ScTaN2 (space group P63/mmc)
functional: rev-vdW-DF2
N(E) within ~0.2 eV of EF: 0.016 states/eV per atom

Al4MoNb (space group F222), at 10 GPa
functional: revTPSS
N(E) within ~0.2 eV of EF: 0.779 states/eV per atom

YRh2 (space group Fd-3m), -1.5% biaxial strain in the (001) plane
functional: PBEsol
remark: doubtful: the k-mesh, or the interpolation on it, may be too coarse
N(E) within ~0.2 eV of EF: 0.552 states/eV per atom

Ni2PtSi4Ti (space group Pm)
functional: PBE
N(E) within ~0.2 eV of EF: 0.340 states/eV per atom

NiO (space group F-43m), with the lattice vectors of ZnO
functional: PBEsol
N(E) within ~0.2 eV of EF: 0.885 states/eV per atom
mean Fermi velocity ⟨vF⟩: 2.284 10⁵ m/s
spin polarisation in the vicinity of the Fermi level: -64.57 %
Voigt–Reuss–Hill shear modulus: 32.74 GPa
E_VRH: 88.56 GPa
elastic constant C11: 126.4 GPa
experiment: unstrained NiO (Fm-3m): shear modulus 90.77 GPa (single crystal, 298 K), Young's modulus 220 GPa (298 K, fully dense)

CuLaO4Sr (space group I4mm), under biaxial strain of +3% in the (001) plane, other dimensions fixed
functional: r2SCAN
N(E) within ~0.2 eV of EF: 0.247 states/eV per atom
average in-plane normal stress (+ tensile, − compressive): 8.046 GPa

B2 RuSi, +2.4% shear, axes [001] and [110]
functional: PBEsol
remark: doubtful
N(E) within ~0.2 eV of EF: 0.118 states/eV per atom

Br3KNa (space group R-3c)
functional: LAK
N(E) within ~0.2 eV of EF: 1.234 states/eV per atom

Ag2CoMnO4 (space group I-4m2)
functional: LAK
N(E) within ~0.2 eV of EF: 0.431 states/eV per atom
spin polarisation in the vicinity of the Fermi level: -45.47 %
maximum local spin moment: 3.864 μ_B

NbO6Sr2Zr (space group P4/mmm)
functional: optB88-vdW
N(E) within ~0.2 eV of EF: 0.233 states/eV per atom

HfPtNi2Si4 (space group Pm)
functional: PBEsol
N(E) within ~0.2 eV of EF: 0.366 states/eV per atom

Cu3MgO4 (space group Amm2)
functional: PBEsol
N(E) within ~0.2 eV of EF: 0.932 states/eV per atom
spin polarisation in the vicinity of the Fermi level: -17.14 %
maximum local spin moment: 0.281 μ_B

BTa2 (space group I4/mcm)
functional: revTPSS
N(E) within ~0.2 eV of EF: 0.460 states/eV per atom

B4Co2CrNi (space group Pm)
functional: PBEsol
N(E) within ~0.2 eV of EF: 0.553 states/eV per atom

CoIrRuTa (space group Pmmm)
functional: revTPSS
N(E) within ~0.2 eV of EF: 0.820 states/eV per atom
mean Fermi velocity ⟨vF⟩: 3.946 10⁵ m/s

Fe3Ti (space group P4/mmm)
functional: LAK
remark: doubtful
N(E) within ~0.2 eV of EF: 0.530 states/eV per atom
mean Fermi velocity ⟨vF⟩: 3.870 10⁵ m/s
spin polarisation in the vicinity of the Fermi level: -45.18 %
maximum local spin moment: 2.737 μ_B